Relaxed structures from a DFT study of Si (Fd-3m) with Ti on 3.12% of the Si sites (1.5×10²¹ cm⁻³); periodic array of neutral dopants, at the undoped r2SCAN lattice

They can include metastable forms, forms that only their symmetry keeps from distorting, and reference structures, such as a clean host or a free molecule. Many lattices were held, and may come from another functional.

A doped cell (TiSi31), relaxed in r2SCAN on the undoped crystal's lattice:
{"group": "I-43m", "cell": {"a": 10.889}, "sites": [["Si", "6b", 0, 0, 0.5], ["Si", "8c", 0.1325, 0.1325, 0.8675], ["Si", "24g", 0.0005, 0.252, 0.252], ["Si", "24g", 0.124, 0.124, 0.3754], ["Ti", "2a", 0, 0, 0]]}
